Simulation summary

Calculations on iron aluminum gallium boride (Fe₄AlGaB₄) in C2/m, monoclinic with PBEsol (remark: doubtful: it relaxed to a cell whose proportions differ from the given one's by over 8%) yield a volume of 9 Å³ per atom. With HISS, we obtain for La₂CuAuZn₄Ge₂ in Amm2, orthorhombic a volume of 20 Å³ per atom. With CHGNet 0.3.0+D3(BJ) (machine-learned potential), we obtain for zirconium selenide (ZrSe₂) in R-3m, rhombohedral (at 1 GPa) a volume of 24 Å³ per atom. With HSE06, we obtain for lanthanum nitride (LaN₂) in C2/c, monoclinic a volume of 15 Å³ per atom. With PET-MAD-S 1.6 (machine-learned potential), we obtain for Pb₂Zn₃S₃Se₂ in R3m, rhombohedral a volume of 26 Å³ per atom. Calculations on SiSSe in Ima2, orthorhombic (at 8 GPa) with HSE06+D3 yield a volume of 20 Å³ per atom. Calculations on CdZn4S2Te3 in R3m (+0.8% biaxial strain in the (10-10) plane) with MACE-MPA-0+D3(BJ) (machine-learned potential) yield a volume of 26 Å³ per atom. Calculations on Ga4P2AsSb in P3m1 with PET-OMat-S (machine-learned potential) yield a volume of 24 Å³ per atom. With LDA, we obtain for TaInSe2 in P-6m2 a volume of 22 Å³ per atom. Calculations on B₃As₂Sb in I-4m2, tetragonal (-1% biaxial strain in the (001) plane) with r²SCAN yield a volume of 15 Å³ per atom. With r²SCAN, we obtain for La3RuZn2 in P4/mmm (-2.4% biaxial strain in the (001) plane) a volume of 25 Å³ per atom. As measured, PdSe2 (Pbca) at ambient pressure has a volume of 21.20 Å³/atom (diffraction). With HSE12s, we obtain for 1T-PdSe2 in P-3m1 (at 5 GPa) a volume of 19 Å³ per atom. With PET-MAD-S 1.6 (machine-learned potential), we obtain for the Li-Zn-Ga-Al compound LiZn₂GaAl in I-4m2, tetragonal a volume of 17 Å³ per atom. With BEEF-vdW, we obtain for TaCu2 in I4/mmm a volume of 14 Å³ per atom. With r²SCAN, we obtain for Cs2K2OI2 in I4/mmm a volume of 41 Å³ per atom. With PBEsol, we obtain for hafnium titanium nitride (HfTi₂N₂) in Immm, orthorhombic (at 2.5 GPa) a volume of 12 Å³ per atom. Calculations on Ni5Ge in Cmmm with HSE06 (remark: doubtful) yield a volume of 11 Å³ per atom. Calculations on TaNbBi2O10 in Amm2 with SevenNet-0 (machine-learned potential) yield a volume of 19 Å³ per atom. Calculations on Ba₃BeN₂O in P4/mmm, tetragonal with r²SCAN yield a volume of 21 Å³ per atom. Calculations on yttrium silver telluride (YAgTe₂) in P2₁2₁2₁, orthorhombic with PBEsol yield a volume of 28 Å³ per atom. With PET-OMat-S (machine-learned potential), we obtain for AlB₃N₄ in P-4m2, tetragonal a volume of 7 Å³ per atom. With PET-OMat-S (machine-learned potential), we obtain for yttrium scandium indium nitride (YScInN₃) in Imm2, orthorhombic a volume of 13 Å³ per atom. With MACE-MPA-0 (machine-learned potential), we obtain for sodium zinc gallium oxide (NaZn₂GaO₄) in I-42m, tetragonal a volume of 13 Å³ per atom. Calculations on Fr2ZnH4 in I4/mmm with r2SCAN+SOC yield a volume of 20 Å³ per atom.